DFT results

DD-r2SCANH predicts that chalcopyrite AGS (space group I-42d) (biaxially strained by -3% in the (110) plane) has a calculated band gap of 2.70 eV. As measured, unstrained AgGaS2 (chalcopyrite, I-42d) has a band gap of 2.76 eV. HSE06 hybrid DFT gives Sn3Zn2SeSTe3 (space group Cm) a calculated band gap of 0.86 eV. WC predicts that Sr2CaPbS4 (space group P2/m) has a calculated band gap of 2.24 eV. HSE06 hybrid DFT predicts that B27 iron monoboride has a calculated band gap of 0.00 eV. In the lab, FeB (Pnma) shows a band gap of 0 eV (a metal, no gap). HSE06 hybrid DFT gives BaBePH (space group P3m1) a calculated band gap of 2.05 eV. revPBE0 predicts that Cd2HgZn3Se6 (space group P3m1) (at the lattice parameters of Cd2HgZn3S6) has a calculated band gap of 2.34 eV. HSE12s predicts that PdAuZn (space group I4mm) (biaxially strained by +2.25% in the (001) plane) has a calculated band gap of 0.00 eV. HSE06 hybrid DFT gives La4Ti3O12 (space group R-3) (biaxially strained by +2.4% in the (11-20) plane) a calculated band gap of 4.51 eV. As measured, unstrained La4Ti3O12 (R-3) has a band gap of 3.95 eV (powder, diffuse reflectance onset). r2SCAN+SOC predicts that palmierite-type strontium orthovanadate ((10-10)-plane biaxial strain: +3%, cell clamped out of plane) has a calculated band gap of 4.00 eV. Experiment gives unstrained Sr3V2O8 (R-3m) a band gap of 3.45 eV (powder, 295 K, UV-visible diffuse reflectance). HISS+SOC predicts that MgIn3 (space group Pm-3m) has a calculated band gap of 0.00 eV. HSE06 hybrid DFT predicts that Mg3Zn2S3Se2 (space group R3m) (-0.75% strain applied along the [1-100] axis) has a calculated band gap of 3.14 eV. r2SCAN-L gives GaAl2BP4 (space group P3m1) a calculated band gap of 0.96 eV.